Calculated properties

formula	symmetry	system	method	remark	result	experiment
M'-type yttrium tantalate	-	-1.5% (100) biaxial strain	PBEsol	-	lattice constant a 5.154 Å; lattice constant b 5.341 Å; lattice constant c 5.207 Å; density 7.785 g/cm³; mean distance to the nearest neighbour 1.974 Å; shortest distance from O to its first shell of neighbours 1.874 Å	YTaO4 (M' monoclinic, P2/c): density = 7.55 g/cm³ (lightly doped phosphor); YTaO4 (P2/c): a = 5.109, c = 5.296 Å (powder, synchrotron X-ray diffraction, on the paper's own axes)
GeO (germanium monoxide)	P4/nmm	-	rev-vdW-DF2	-	calculated band gap 1.06 eV	-
Co1 Ge1 Ni1 Si1	Pmm2	+2.4% (010) biaxial strain	PET-OMat-S (machine-learned potential)	doubtful: it relaxed to a cell whose proportions differ from the given one's by over 8%	energy relative to the unstrained cell 5.252 meV/atom; mean in-plane stress, positive in tension 2.861 GPa	-
Al1 Ga3 N4	Cm	+3% axial strain along [001] at fixed cross-section	SevenNet-0 (machine-learned potential)	-	energy relative to the unstrained cell 9.880 meV/atom; uniaxial stress, positive in tension 9.085 GPa	-